Simulation summary

[GGA-PBEsol] SnNiRhPrSb [P4/nmm, No. 129]: crystallographic density D_x = 9.180 g/cm³, mean nearest-neighbour distance = 2.659 angstrom, lattice parameter a = 4.313 angstrom, lattice constant c = 10.56 angstrom, mean bond length between the Pr site and its 16 nearest neighbours = 3.346 angstrom
[r²SCAN] Ta5ZrSi4 [P4/m, No. 83]: crystallographic density D_x = 11.46 g/cm³, mean nearest-neighbour distance = 2.552 angstrom, lattice parameter a = 6.787 angstrom, lattice constant c = 3.487 angstrom, mean bond length between the Zr site and its 4 nearest neighbours = 2.692 angstrom
[HSE06+D3] CaSn2ZnO4 [Imm2]: crystallographic density D_x = 4.997 g/cm³, mean nearest-neighbour distance = 2.091 angstrom, lattice parameter a = 5.491 angstrom, unit cell dimension b = 5.605 angstrom, lattice constant c = 8.785 angstrom, mean bond length between the Ca site and its 4 nearest neighbours = 2.272 angstrom
[HSE] Cs5AuAsP [R-3m], R-3m order with 100% unlike pairs: crystallographic density D_x = 5.055 g/cm³, mean nearest-neighbour distance = 3.235 angstrom, lattice parameter a = 6.232 angstrom, lattice constant c = 56.68 angstrom
[GGA-PBEsol] TlIrNbLi [F-43m, No. 216]: crystallographic density D_x = 12.94 g/cm³, mean nearest-neighbour distance = 2.745 angstrom, lattice parameter a = 6.340 angstrom, mean bond length between the Tl site and its 8 nearest neighbours = 2.745 angstrom
[GGA-PBEsol] GaAlNp [P63/mmc, No. 194]: crystallographic density D_x = 10.34 g/cm³, mean nearest-neighbour distance = 2.742 angstrom
[HSE] ordered KAlS1.5Te0.5 [C2, No. 5]: crystallographic density D_x = 2.609 g/cm³, mean nearest-neighbour distance = 2.507 angstrom, lattice parameter a = 11.24 angstrom, unit cell dimension b = 6.868 angstrom, lattice constant c = 7.175 angstrom, conventional-cell β = 125.1 degrees
[r²SCAN] In2AlPAs2 [Pm]: crystallographic density D_x = 4.730 g/cm³, mean nearest-neighbour distance = 2.502 angstrom, lattice parameter a = 7.212 angstrom, unit cell dimension b = 4.164 angstrom, lattice constant c = 10.23 angstrom, conventional-cell β = 90.02 degrees
[r²SCAN] GePbC [Ima2, No. 46], under 9 GPa pressure: crystallographic density D_x = 9.064 g/cm³, mean nearest-neighbour distance = 2.063 angstrom, average first-shell bond length around the Pb site = 2.709 angstrom
[r²SCAN] Au4W [I4/mmm, No. 139]: crystallographic density D_x = 18.98 g/cm³, mean nearest-neighbour distance = 2.840 angstrom, lattice parameter a = 2.850 angstrom, lattice constant c = 20.94 angstrom, mean bond length between the W site and its 12 nearest neighbours = 2.839 angstrom
[r²SCAN] Al3ZnPt4Y2 [P-4m2, No. 115]: crystallographic density D_x = 10.11 g/cm³, mean nearest-neighbour distance = 2.610 angstrom, lattice parameter a = 4.090 angstrom, lattice constant c = 10.84 angstrom, average first-shell bond length around the Al site = 2.591 angstrom
[r²SCAN] Zn2CaSi2 [I4/mmm, No. 139]: crystallographic density D_x = 4.205 g/cm³, mean nearest-neighbour distance = 2.578 angstrom, lattice parameter a = 4.211 angstrom, lattice constant c = 10.11 angstrom [experiment: a = 4.173, c = 10.576 Å (single crystal, single-crystal X-ray diffraction)]
[r²SCAN] RhSr2CdO5 [Immm, No. 71]: crystallographic density D_x = 6.111 g/cm³, mean nearest-neighbour distance = 2.163 angstrom, lattice parameter a = 3.711 angstrom, unit cell dimension b = 5.924 angstrom, lattice constant c = 11.63 angstrom, mean bond length between the Cd site and its 10 nearest neighbours = 2.810 angstrom
[GGA-PBEsol] AgNiRhIr [Cmm2, No. 35]: crystallographic density D_x = 13.74 g/cm³, mean nearest-neighbour distance = 2.520 angstrom, lattice parameter a = 2.713 angstrom, unit cell dimension b = 4.556 angstrom, lattice constant c = 9.028 angstrom, mean bond length between the Ir site and its 12 nearest neighbours = 2.733 angstrom
[GGA-PBEsol] ZrAl2BaO6 [P4/mmm, No. 123]: crystallographic density D_x = 5.997 g/cm³, mean nearest-neighbour distance = 2.001 angstrom, lattice parameter a = 3.746 angstrom, lattice constant c = 7.470 angstrom, mean bond length between the Ba site and its 12 nearest neighbours = 2.786 angstrom
[r²SCAN] PbFeGe [P4/mbm, No. 127]: crystallographic density D_x = 9.798 g/cm³, mean nearest-neighbour distance = 2.625 angstrom, lattice parameter a = 6.454 angstrom, lattice constant c = 5.464 angstrom
[r²SCAN] BaHfSb2O8 [P-3m1]: crystallographic density D_x = 5.342 g/cm³, mean nearest-neighbour distance = 1.965 angstrom, lattice parameter a = 5.797 angstrom, lattice constant c = 7.341 angstrom, mean bond length between the Sb site and its 4 nearest neighbours = 1.871 angstrom
[r²SCAN] NaCl-type ZnS: crystallographic density D_x = 4.985 g/cm³, mean nearest-neighbour distance = 2.532 angstrom, lattice parameter a = 5.064 angstrom, mean bond length between the Zn site and its 6 nearest neighbours = 2.532 angstrom [experiment: ZnS (phase not stated): density = 4.04 g/cm³]
[GGA-PBEsol] zinc-blende MgSe [F-43m, No. 216]: crystallographic density D_x = 3.279 g/cm³, mean nearest-neighbour distance = 2.571 angstrom, lattice parameter a = 5.937 angstrom, mean bond length between the Mg site and its 4 nearest neighbours = 2.571 angstrom [experiment: MgSe (rock salt, Fm-3m): density = 4.2 g/cm³]
[r2SCAN+rVV10] PtGeO2 [P4/nmm, No. 129]: crystallographic density D_x = 10.02 g/cm³, mean nearest-neighbour distance = 2.030 angstrom, lattice parameter a = 3.423 angstrom, lattice constant c = 8.482 angstrom, mean bond length between the Pt site and its 4 nearest neighbours = 2.217 angstrom
[HSE] MgLa2TiO6 [R-3]: crystallographic density D_x = 6.144 g/cm³, mean nearest-neighbour distance = 2.047 angstrom, lattice parameter a = 5.578 angstrom, lattice constant c = 13.42 angstrom, mean bond length between the Ti site and its 6 nearest neighbours = 1.948 angstrom
[r²SCAN] Co2AsO6 [P-31m, No. 162]: crystallographic density D_x = 6.232 g/cm³, mean nearest-neighbour distance = 1.863 angstrom, lattice parameter a = 4.670 angstrom, lattice constant c = 4.074 angstrom, mean bond length between the As site and its 6 nearest neighbours = 1.863 angstrom
[r²SCAN] Ir4Cu5Al3 [P3m1]: crystallographic density D_x = 12.27 g/cm³, mean nearest-neighbour distance = 2.502 angstrom, lattice parameter a = 4.214 angstrom, lattice constant c = 10.27 angstrom, average first-shell bond length around the Ir site = 2.737 angstrom
[r²SCAN] CuAg2Ta [P4/mmm, No. 123]: crystallographic density D_x = 12.05 g/cm³, mean nearest-neighbour distance = 2.724 angstrom, lattice parameter a = 2.801 angstrom, lattice constant c = 8.083 angstrom, mean bond length between the Ag site and its 12 nearest neighbours = 2.822 angstrom
[r²SCAN] TiY3O [Pm-3m, No. 221]: crystallographic density D_x = 4.880 g/cm³, mean nearest-neighbour distance = 2.614 angstrom, lattice parameter a = 4.827 angstrom, mean bond length between the Ti site and its 12 nearest neighbours = 3.413 angstrom
[r²SCAN] ordered Cd0.125Mg0.875O [P3m1, No. 156]: crystallographic density D_x = 3.460 g/cm³, mean nearest-neighbour distance = 1.982 angstrom, lattice parameter a = 3.301 angstrom, lattice constant c = 20.88 angstrom, mean bond length between the Mg site and its 4 nearest neighbours = 1.981 angstrom
[GGA-PBEsol] MnHg4Se4Te [I-4, No. 82]: crystallographic density D_x = 7.500 g/cm³, mean nearest-neighbour distance = 2.587 angstrom, lattice parameter a = 9.691 angstrom, lattice constant c = 6.133 angstrom, mean bond length between the Hg site and its 4 nearest neighbours = 2.702 angstrom
[HSE06+D3] C16H48Ge4Al2P2 [P-1, No. 2]: crystallographic density D_x = 1.476 g/cm³, mean nearest-neighbour distance = 1.196 angstrom, lattice parameter a = 9.058 angstrom, unit cell dimension b = 9.353 angstrom, lattice constant c = 9.670 angstrom, mean bond length between the Al site and its 2 nearest neighbours = 1.971 angstrom
[HSE] WInLaO6 [P312, No. 149]: crystallographic density D_x = 6.896 g/cm³, mean nearest-neighbour distance = 2.008 angstrom, lattice parameter a = 5.394 angstrom, lattice constant c = 5.099 angstrom, mean bond length between the In site and its 6 nearest neighbours = 2.153 angstrom
[r²SCAN] ordered Si0.5Sn0.5 [P63mc, No. 186]: crystallographic density D_x = 4.484 g/cm³, mean nearest-neighbour distance = 2.600 angstrom, lattice parameter a = 4.238 angstrom, lattice constant c = 6.990 angstrom, minimum pair distance r_min around Sn sites = 2.600 angstrom
[GGA-PBEsol] Ni4CoMn3 [P4/mmm, No. 123]: crystallographic density D_x = 9.074 g/cm³, mean nearest-neighbour distance = 2.424 angstrom, lattice parameter a = 2.424 angstrom, lattice constant c = 14.28 angstrom, mean bond length between the Mn site and its 12 nearest neighbours = 2.459 angstrom
[r²SCAN] ZrNb4N5 [C2/m]: crystallographic density D_x = 8.004 g/cm³, mean nearest-neighbour distance = 2.187 angstrom, lattice parameter a = 10.60 angstrom, unit cell dimension b = 3.123 angstrom, lattice constant c = 7.600 angstrom, conventional-cell β = 118.4 degrees